Calculated properties

DFT-r2SCAN run on Al5BeAu3 [Imm2] finished: volume = 17 Å³/atom
r²SCAN+rVV10 run on ordered AlSb0.8P0.2 [C2] finished: volume = 27 Å³/atom
DFT-r2SCAN run on MnCr2Ge [Fm-3m] finished: volume = 13 Å³/atom
DFT-r2SCAN run on ScPmSiO5 [Pbca] finished: volume = 12 Å³/atom
r²SCAN+rVV10 run on GeBr4 [P-1], nonmagnetic calculation finished: volume = 34 Å³/atom; vs lab value: GeBr4 (P21/c): volume 34.68 Å³/atom (93 K, diffraction)
DFT-r2SCAN run on ZnAgBaO3 [Cm] finished: volume = 17 Å³/atom
r²SCAN+rVV10 run on AuSb4P5 [P2/m] finished: volume = 25 Å³/atom
DFT-r2SCAN run on Cu2TaSrAs3 [C2] finished: volume = 23 Å³/atom
r²SCAN+rVV10 run on GeSeS [Cc] finished: volume = 25 Å³/atom
r²SCAN+U run on Mo2BaO4 [Fd-3m] finished: volume = 15 Å³/atom
DFT-r2SCAN run on AgMoBaP3 [P21/m] finished: volume = 25 Å³/atom
DFT-r2SCAN run on Na8Sn4O11 [P1] finished: volume = 13 Å³/atom
DFT-r2SCAN run on Mn12Ho [I-4m2] finished: volume = 16 Å³/atom
DFT-r2SCAN run on V4Si [R32] finished: volume = 13 Å³/atom
r²SCAN+rVV10 run on CdOI2 [C2/c] finished: volume = 30 Å³/atom
r²SCAN+rVV10 run on Nb4Bi2O13 [C2] finished: volume = 14 Å³/atom
r²SCAN+rVV10 run on InPt3As5 [Pca21] finished: volume = 19 Å³/atom
DFT-r2SCAN run on LiSi2N3 [Cc] finished: volume = 10 Å³/atom
DFT-r2SCAN run on SnGe [Pmma] finished: volume = 29 Å³/atom
r²SCAN+rVV10 run on GaSb3O6 [P21/c] finished: volume = 15 Å³/atom
r²SCAN+rVV10 run on ScAlNb2Te6 [P-1] finished: volume = 29 Å³/atom
DFT-r2SCAN run on Nb2V5CrBeB4 [P4/mcc] finished: volume = 11 Å³/atom
DFT-r2SCAN run on RuCoSr6Si [P21/m] finished: volume = 41 Å³/atom
DFT-r2SCAN run on Pd7Mn3 [C2/m] finished: volume = 15 Å³/atom